At the the Hubbard-I limit (on PBEsol, with multiplets scaled to measurement) level, YbB2 (P6/mmm) shows a f ion's valence in the Hubbard-I limit of 3 and an energy to bring an electron from the filled bands into the f shell, in the Hubbard-I limit of 1.6 eV.